Simulation summary

PBEsol+SOC predicts that MoFe3 (Pm-3n, no. 223) (remark: doubtful) has a magnetic moment of 1.4 μB/atom.
DFT-LDA predicts that RhSeSO8 (Cm) (at 8 GPa) has a magnetic moment of 0.1 μB/atom.
HSE06 hybrid DFT predicts that MnTe (P42/mnm, no. 136) (remark: not the ground state) has a magnetic moment of 2.5 μB/atom.
DFT (PBEsol) predicts that Al4AgCo2 (R-3m, no. 166) (ferromagnetically ordered) has a magnetic moment of 0.2 μB/atom.
HSE06 hybrid DFT predicts that BiOsSr2O6 (R-3, no. 148) (in the Ba2OsBiO6 lattice) has a magnetic moment of 0.3 μB/atom.
PBEsol+SOC gives CoMnB2 (Pmc21, no. 26) (pressurized to 6 GPa) a magnetic moment of 0.5 μB/atom. Experiment gives Co0.5Mn0.5B (alloy, Pnma) at ambient pressure a saturation moment per atom of 0.4245 μB (VSM).
DFT (PBEsol) gives TiCoNi2 (P4/mmm) (-2% biaxial strain in the (001) plane) a magnetic moment of 0.2 μB/atom.
HSE06 hybrid DFT gives YFeIn5 (P4/mmm) a magnetic moment of 0.0 μB/atom.
DFT (PBEsol) predicts that TaTiO4 (P2/c, no. 13) has a magnetic moment of 0.2 μB/atom.
PBEsol+U predicts that MnNa2SiSe4 (P-4, no. 81) has a magnetic moment of 0.0 μB/atom.
HSE06 hybrid DFT predicts that FeScSb (P63mc, no. 186) has a magnetic moment of 0.7 μB/atom.
HSE03 predicts that Ru2AlLaO6 (R3, no. 146) (in the LaScRu2O6 lattice) has a magnetic moment of 0.2 μB/atom.
DFT (PBEsol) gives Ni4Pt3Co2Mn3 (P2/m, no. 10) (+1.12% shear deformation between [100] and [010]) a magnetic moment of 1.3 μB/atom.
r2SCAN meta-GGA predicts that RhMgCa2O6 (R-3, no. 148) (biaxial ε_∥ = -1.2%, (0001) plane) (remark: not the ground state) has a magnetic moment of 0.3 μB/atom.
PBEsol+SOC gives NiPtFe4 (Cmmm, no. 65) (biaxial ε_∥ = +1.6%, (001) plane) a magnetic moment of 1.8 μB/atom.
r2SCAN meta-GGA gives Cs4NiO4 (C2/m) a magnetic moment of 0.2 μB/atom.
HSE06 hybrid DFT gives Gd3Ag3Si2Ge (P-62m) a magnetic moment of 2.4 μB/atom.
DFT (PBEsol) predicts that Fe2Co3Ga (P-3m1) has a magnetic moment of 1.6 μB/atom.
r2SCAN+rVV10 predicts that VTaSSe3 (P3m1, no. 156) has a magnetic moment of 0.2 μB/atom.
DFT (PBEsol) predicts that Mn4S3Se (P3m1, no. 156) (in the Cd4S3Se lattice) has a magnetic moment of 2.5 μB/atom.
DFT (PBEsol) predicts that Pd2CoMn3 (P4/mmm, no. 123) has a magnetic moment of 2.2 μB/atom.
HSE06 hybrid DFT gives RhCoNi2Cu2 (Cm) a magnetic moment of 0.8 μB/atom.
WC predicts that CuPtFe (Imm2, no. 44) (up-up-down magnetic order) has a magnetic moment of 0.4 μB/atom.
HSE06+D3(BJ) gives C8H24Cl2CuN4O8 (P-1, no. 2) a magnetic moment of 0.0 μB/atom.